Simulation summary

## Li2FeAs in P4/nmm
a learned potential, on a structure that the potential relaxed and DFT didn't results
MLIP-relaxed volume (no DFT relaxation): 13.14 A^3/atom
formation energy from a machine-learning potential on its own relaxed structure without DFT relaxation: -0.382 eV atom⁻¹
MLP-predicted formation energy with respect to competing phases for a structure relaxed by the MLP only, without DFT: 211 meV per atom

## Hf2ZrO6 in I41/amd
r²SCAN0 results
theoretical band gap: 7.0 eV

## tetragonal MgNi₄P₃ in #123
r2SCAN results
G: 57 GPa
elastic modulus: 152 GPa

## cubic TeTl in #225
r2SCAN results
heat of formation: -0.2 eV atom⁻¹
experiment: TeTl (I4/mcm): formation enthalpy -45 kJ/mol (at 298 K, by electromotive force measurements)

## monoclinic Al₄P₆S₁₈ in #5
HSE06+D3 results
heat of formation: -0.6 eV atom⁻¹

## cubic KO₃Ta in #221, temperature: 300
r2SCAN results
lattice thermal conductivity κL in the c direction at 300 K from the phonon BTE with the r2SCAN functional: 10.51 W/(m K)
experiment: thermal conductivity 13.1 W/(m K) (300 K)

## Ga4Ge2As4H5BrCl4 in P3m1, gap: HSE06, wavelength: 589, thickness: 500
HSE06 (with r²SCAN's spin-orbit coupling added) results
theoretical band gap with SOC: 1.26 eV
theoretical difference between the minimum direct and fundamental band gaps including spin–orbit coupling: 0.00 eV

## orthorhombic Al₂LaZn₁₀ in #69
r2SCAN results
300 K resistivity of 8-nm-wide square nanowires from r2SCAN, corrected for spin-orbit interaction where applicable: 27.5 μΩ cm
Drude relaxation time at 300 K (r2SCAN, with any spin-orbit correction): 9.3 fs
electron-phonon resistivity at 77 K in the Ziman approximation: 3.96 μΩ cm
ħω_p (r2SCAN, incl. any SOC correction): 5.01 eV
temperature coefficient of the phonon-limited resistivity at 300 K (r2SCAN, with any spin-orbit correction): 0.353 % per K
r2SCAN electrical resistivity anisotropy ratio (max/min, including any SOC correction): 1.51